First-principles data

trigonal LiSrLaCl<sub>6</sub> [P3] / hybrid DFT (HSE06) / theoretical smallest direct gap 6.07 eV
orthorhombic SrCaGe [Pnma] / hybrid DFT (HSE06) / theoretical smallest direct gap 0.88 eV
tetragonal BaHgPF [P4/nmm] / hybrid DFT (HSE06) / theoretical smallest direct gap 0.34 eV
monoclinic Cs<sub>2</sub>LiTlF<sub>6</sub> [C2/m] / hybrid DFT (HSE06) / theoretical smallest direct gap 5.12 eV
HgZnTe2 [R3m] / hybrid DFT (HSE06) / theoretical smallest direct gap 0.85 eV
rhombohedral Tl<sub>2</sub>BaSe<sub>2</sub> [R-3m] / optB88-vdW / theoretical smallest direct gap 1.54 eV
monoclinic BiSeI [P2/m] / r²SCAN+rVV10 / theoretical smallest direct gap 0.86 eV; vs lab value: BiSeI (Pnma): smallest direct gap = 1.39 eV (film, room-temperature photoluminescence peak)
tetragonal BaCN<sub>2</sub> / r²SCAN+rVV10 / theoretical smallest direct gap 3.17 eV
triclinic Ge<sub>3</sub>Br<sub>2</sub>Cl<sub>4</sub> [P-1] / hybrid DFT (HSE06) / theoretical smallest direct gap 3.52 eV
hexagonal K<sub>2</sub>TiSi<sub>3</sub>O<sub>9</sub> [P6<sub>3</sub>/m] / hybrid DFT (HSE06) / theoretical smallest direct gap 5.18 eV
tetragonal BaSrSn [P4/nmm] / hybrid DFT (HSE06) / theoretical smallest direct gap 0.41 eV
orthorhombic KAs<sub>2</sub>F<sub>7</sub> [Fmm2] / hybrid DFT (HSE06) / theoretical smallest direct gap 5.59 eV
monoclinic NaNbS<sub>6</sub> [Cc] / hybrid DFT (HSE06) / theoretical smallest direct gap 2.58 eV
rhombohedral ordered Rb<sub>0.5</sub>Na<sub>0.5</sub>I [R-3m] / DFT (r2SCAN) / theoretical smallest direct gap 4.31 eV
triclinic BeSn<sub>2</sub>OF<sub>4</sub> [P-1] / hybrid DFT (HSE06) / theoretical smallest direct gap 4.15 eV
GdReH4 [Cmcm] / DFT (r2SCAN) / theoretical smallest direct gap 0.60 eV
orthorhombic TlSr<sub>2</sub>BiS<sub>4</sub> [Cmmm] / hybrid DFT (HSE06) / theoretical smallest direct gap 1.14 eV
orthorhombic CuHgSeI [Pna2<sub>1</sub>] / hybrid DFT (HSE06) / theoretical smallest direct gap 1.59 eV
tetragonal ordered Na<sub>0.5</sub>Li<sub>2.5</sub>Sb [P-4m2] / hybrid DFT (HSE06) / theoretical smallest direct gap 1.41 eV
orthorhombic YHO [Pnma] / hybrid DFT (HSE06) / theoretical smallest direct gap 4.74 eV
zinc-blende AlN / hybrid DFT (HSE06) / theoretical smallest direct gap 5.55 eV; vs lab value: AlN (F-43m): smallest direct gap = 5.93 eV (film, spectroscopic ellipsometry)
GaAlF4 [P21/m] / hybrid DFT (HSE06) / theoretical smallest direct gap 4.36 eV
monoclinic GeSi<sub>2</sub>O<sub>6</sub> [P2<sub>1</sub>/c] / hybrid DFT (HSE06) / theoretical smallest direct gap 6.54 eV
Cs2O [Pnnm] / r²SCAN+rVV10 / theoretical smallest direct gap 1.74 eV; vs lab value: Cs2O (R-3m): smallest direct gap = 2.2 eV (powder, 4.2 K, optical absorption)
H-LaBO3 [P21/m] / DFT (r2SCAN) / theoretical smallest direct gap 4.96 eV
monoclinic KNa<sub>2</sub>B<sub>3</sub>O<sub>6</sub> [C2] / DFT (r2SCAN) / theoretical smallest direct gap 4.78 eV
spinel ZnGa<sub>2</sub>O<sub>4</sub> / hybrid DFT (HSE06) / theoretical smallest direct gap 4.60 eV / ρ 6.17 g/cm^3 / E<sub>compound</sub> − E<sub>competing</sub> phases -51 meV per atom; vs lab value: density = 6.15 g/cm³
Ce2SbON [Cmme] / hybrid DFT (HSE06) / theoretical smallest direct gap 0.33 eV
tetragonal Tl<sub>2</sub>CdSiTe<sub>4</sub> [I-42m] / hybrid DFT (HSE06) / theoretical smallest direct gap 1.06 eV
monoclinic Zr<sub>2</sub>PNI<sub>2</sub> [P2<sub>1</sub>/m] / hybrid DFT (HSE06) / theoretical smallest direct gap 1.21 eV
rock-salt CuCl / hybrid DFT (HSE06) / theoretical smallest direct gap 4.21 eV; vs lab value: CuCl (F-43m): band gap = 3.4 eV (direct)
In2ZrBr6 [Fm-3m] / hybrid DFT (HSE06) / theoretical smallest direct gap 3.54 eV